Computed values

- BaCoNi3O8 (space group R-3m), on the lattice of CaCoNi3O8: r²SCAN density of states within about 0.4 eV of the Fermi level 0.373 states/eV per atom, spin polarisation near the Fermi level 92.62 %, largest spin moment on one atom 0.388 μB
- Sn6Se5 (space group C2/m), on the lattice of Pb6Se5: HSE density of states within about 0.4 eV of the Fermi level 0.310 states/eV per atom
- Li2MgNi3H9 (space group P-3m1), +3% biaxial strain in the (0001) plane: GGA-PBEsol density of states within about 0.4 eV of the Fermi level 0.140 states/eV per atom, energy relative to the unstrained cell 6.352 meV/atom, mean in-plane stress, positive in tension 5.065 GPa
- Y2BiS (space group Fd-3m): SOGGA density of states within about 0.4 eV of the Fermi level 0.378 states/eV per atom
- ZrNb3Se8 (space group R-3m), +2.4% biaxial strain in the (0001) plane: MS-PBEl density of states within about 0.4 eV of the Fermi level 0.559 states/eV per atom
- AgMnTiS4 (space group Imma), +3% biaxial strain in the (001) plane: r²SCAN density of states within about 0.4 eV of the Fermi level 0.318 states/eV per atom, largest spin moment on one atom 3.814 μB, energy relative to the unstrained cell 4.415 meV/atom, mean in-plane stress, positive in tension 0.478 GPa
- CrN (space group I4/mmm): r²SCAN density of states within about 0.4 eV of the Fermi level 0.141 states/eV per atom, largest spin moment on one atom 2.656 μB [lab value: CrN (phase not stated): ordered moment 2.36 μB (for Cr, 4.2 K, low-temperature distorted phase, neutron diffraction)]
- Sr3Ag2Zn2P4 (space group P-3m1), -2.4% biaxial strain in the (10-10) plane: GGA-PBEsol density of states within about 0.4 eV of the Fermi level 0.089 states/eV per atom, energy relative to the unstrained cell 10.84 meV/atom, mean in-plane stress, positive in tension -3.374 GPa
- Co5Al7 (space group Amm2): HSE density of states within about 0.4 eV of the Fermi level 0.266 states/eV per atom, spin polarisation near the Fermi level -9.96 %, largest spin moment on one atom 1.896 μB
- In2AsP (space group Imm2): GGA-PBEsol density of states within about 0.4 eV of the Fermi level 0.450 states/eV per atom, energy relative to the P4/nmm order 1.784 meV/atom
- VCrB4 (space group Pmma), on the lattice of VWB4: r²SCAN density of states within about 0.4 eV of the Fermi level 0.357 states/eV per atom, spin polarisation near the Fermi level 20.16 %, shear modulus (Hill average) 189.3 GPa, Young's modulus (Hill average) 433.1 GPa, largest spin moment on one atom 2.322 μB, Poisson's ratio (Hill average) 0.144
- CoPt6Fe5 (space group Cmmm): OFR2 density of states within about 0.4 eV of the Fermi level 0.677 states/eV per atom, spin polarisation near the Fermi level -39.67 %, largest spin moment on one atom 3.055 μB
- Rh5PtAl6 (space group Cmmm): optB86b-vdW density of states within about 0.4 eV of the Fermi level 0.327 states/eV per atom
- Pt2Ni3TiAl6 (space group Amm2), +0.75% uniaxial strain along [100]: r²SCAN (remark: doubtful: the average over energy may be far from the value at the Fermi level itself, and can even change the other way) density of states within about 0.4 eV of the Fermi level 0.435 states/eV per atom
- In3Ga3PSb5 (space group Pmm2): HSE density of states within about 0.4 eV of the Fermi level 0.331 states/eV per atom
- NbAlRu (space group Pmma): SCAN+rVV10 density of states within about 0.4 eV of the Fermi level 0.626 states/eV per atom
- TiCo6Si5 (space group Cmmm): HSE density of states within about 0.4 eV of the Fermi level 0.160 states/eV per atom, spin polarisation near the Fermi level 97.77 %, largest spin moment on one atom 1.232 μB
- AgSb2Br12 (space group P-1), +1.2% biaxial strain in the (001) plane: HISS density of states within about 0.4 eV of the Fermi level 0.190 states/eV per atom
- HfWO4 (space group I4_1md): optB88-vdW density of states within about 0.4 eV of the Fermi level 0.391 states/eV per atom
- CrAu3 (space group I4/mmm): DFT-LDA density of states within about 0.4 eV of the Fermi level 0.352 states/eV per atom, shear modulus (Hill average) 52.80 GPa, Young's modulus (Hill average) 144.3 GPa, largest spin moment on one atom 3.473 μB, magnetocrystalline anisotropy (positive for an easy axis) 0.468 meV/atom, magnetocrystalline anisotropy per volume (positive for an easy axis) 4.734 MJ/m³
- Ti6NbAl5 (space group Cmmm): optB88-vdW density of states within about 0.4 eV of the Fermi level 0.887 states/eV per atom
- CrTa4NbSi6 (space group P2/m): HISS density of states within about 0.4 eV of the Fermi level 0.360 states/eV per atom, spin polarisation near the Fermi level 4.15 %, largest spin moment on one atom 3.443 μB
- Ni6Cu2Sn4BiSb (space group P1), on the lattice of Ni6Au2Sn4BiSb: HSE density of states within about 0.4 eV of the Fermi level 0.331 states/eV per atom
- Bi2In2Sb2Te9 (space group C2/m): DFT-LDA density of states within about 0.4 eV of the Fermi level 0.225 states/eV per atom
- Pt7Ni4 (space group P-1): DFT-LDA (remark: doubtful: the average over energy may be far from the value at the Fermi level itself, and can even change the other way) density of states within about 0.4 eV of the Fermi level 1.560 states/eV per atom
- TiCu2Zn (space group P4/mmm): HSE12s density of states within about 0.4 eV of the Fermi level 0.593 states/eV per atom
- Ba3ScCa2O9 (space group P-3m1): r²SCAN density of states within about 0.4 eV of the Fermi level 1.288 states/eV per atom
- BaZnGa2Ge (space group C2): r²SCAN density of states within about 0.4 eV of the Fermi level 0.286 states/eV per atom, energy relative to the I-4m2 order -11.33 meV/atom
- Ta2MoAl8Ni (space group P3m1): GGA-PBEsol density of states within about 0.4 eV of the Fermi level 0.329 states/eV per atom
- MnPd5As (space group P4/mmm), spins up-up-down: GGA-PBEsol density of states within about 0.4 eV of the Fermi level 0.422 states/eV per atom, spin polarisation near the Fermi level 11.18 %, largest spin moment on one atom 3.997 μB
- Pt2NiSn (space group P4/mmm): MS1 (remark: doubtful: the average over energy may be far from the value at the Fermi level itself, and can even change the other way) density of states within about 0.4 eV of the Fermi level 0.512 states/eV per atom
- CaMn2P2 (space group I4/mmm), spins alternating (100) planes: SOGGA11 density of states within about 0.4 eV of the Fermi level 1.013 states/eV per atom, largest spin moment on one atom 0.000 μB [lab value: CaMn2P2 (P-3m1): ordered moment 4.2 μB (for Mn, give or take 0.5, at a low temperature, by neutron diffraction, on a single crystal)]